DFT results

ordered PtSe₁.₅Te₀.₅, neutral point defect Te_Se (site 3 of 3) in a sheet, supercell size: 24 atoms | HSE06+D3(BJ) | calculated largest eigenvalue gap in the neighborhood of the Fermi level 0.811 eV | calculated energy gap between occupied and unoccupied states 0.811 eV
epsilon-diindium trisulfide | MS0 | calculated largest eigenvalue gap in the neighborhood of the Fermi level 1.115 eV | calculated energy gap between occupied and unoccupied states 1.115 eV; vs measured: In2S3 (I41/amd): band gap = 2.12 eV (powder, optical characterisation)
orthorhombic In1 Mg1 S4 Sc1 (Imma), point defect Se_S (next to 1 In, 2 Mg and 1 Sc), on 1 of 16 sublattice sites | r2SCAN+D3(BJ) | calculated largest eigenvalue gap in the neighborhood of the Fermi level 1.018 eV | calculated energy gap between occupied and unoccupied states 1.018 eV
hexagonal ordered ZnS₀.₇₅Se₀.₂₅ (P6₃mc), point defect P_Se, on 1 of 6 sublattice sites | GGA-PBEsol | calculated largest eigenvalue gap in the neighborhood of the Fermi level 1.298 eV | calculated energy gap between occupied and unoccupied states 0.000 eV
monoclinic ordered AgTe₀.₅S₁.₅ (Cc), point defect Se_S (site 3 of 3), 16.7% Se-doped | r²SCAN | calculated largest eigenvalue gap in the neighborhood of the Fermi level 1.547 eV | calculated energy gap between occupied and unoccupied states 1.547 eV
In3GaTe2Se2 (P3m1) | HSE06+D3(BJ) | calculated largest eigenvalue gap in the neighborhood of the Fermi level 0.589 eV | calculated energy gap between occupied and unoccupied states 0.589 eV
Sc4CdZnO8 (F-43m) | HSE | calculated largest eigenvalue gap in the neighborhood of the Fermi level 4.791 eV | calculated energy gap between occupied and unoccupied states 4.791 eV
tetragonal strontium oxyorthosilicate (P4/ncc), point defect Sb_Si, on 1 of 4 sublattice sites | HSE (remark: doubtful) | calculated largest eigenvalue gap in the neighborhood of the Fermi level 1.857 eV
rhombohedral Cu1 F6 Y1 (R3̄) | HSE | calculated largest eigenvalue gap in the neighborhood of the Fermi level 5.346 eV | calculated energy gap between occupied and unoccupied states 4.113 eV | maximum local spin moment 1.341 μ_B
In4AlP4As (I-4m2), Zn substituting for In (next to 4 P), 12.5% Zn | PBEsol+U | calculated largest eigenvalue gap in the neighborhood of the Fermi level 0.763 eV | calculated energy gap between occupied and unoccupied states 0.000 eV
orthorhombic K2 Li2 Te4 Zr1 (C222), vanadium-on-zirconium substitution, on 1 of 4 sublattice sites | HISS (remark: doubtful: the step to a band edge, which was taken from another method's bands, may not hold here) | calculated largest eigenvalue gap in the neighborhood of the Fermi level 2.006 eV | calculated energy gap between occupied and unoccupied states 2.006 eV
monoclinic lutetium orthotantalate (C2/m), point defect N_O (next to 1 Lu and 2 Ta), on 1 of 24 sublattice sites | HSE | calculated largest eigenvalue gap in the neighborhood of the Fermi level 2.363 eV | calculated energy gap between occupied and unoccupied states 2.363 eV | total spin magnetic moment of the cell 1 μ_B | maximum local spin moment 0.663 μ_B
chalcopyrite silver gallium ditelluride | HSE03 | calculated largest eigenvalue gap in the neighborhood of the Fermi level 1.031 eV | calculated energy gap between occupied and unoccupied states 1.031 eV; vs measured: band gap = 1.32 eV (chalcopyrite, 300 K)
orthorhombic Ag1 Cd2 Ga1 S4 (Pmn2₁), point defect Au_Ag, on 1 of 4 sublattice sites | r²SCAN | calculated largest eigenvalue gap in the neighborhood of the Fermi level 1.668 eV | calculated energy gap between occupied and unoccupied states 1.668 eV; vs measured: undoped Ag1 Cd2 Ga1 S4 (orthorhombic, Pmn21): optical gap = 2.15 eV (300 K)
W2VReS8 (Pmm2), neutral V-on-W antisite (site 1 of 2), 24-atom cell | SCAN+rVV10 | calculated largest eigenvalue gap in the neighborhood of the Fermi level 0.267 eV | calculated energy gap between occupied and unoccupied states 0.000 eV
monoclinic Fe1 Li1 Mg1 O3 (C2), neutral point defect Va_Mg, supercell size: 36 atoms | GW (G₀W₀@r2SCAN) | calculated largest eigenvalue gap in the neighborhood of the Fermi level 1.518 eV | calculated energy gap between occupied and unoccupied states 1.518 eV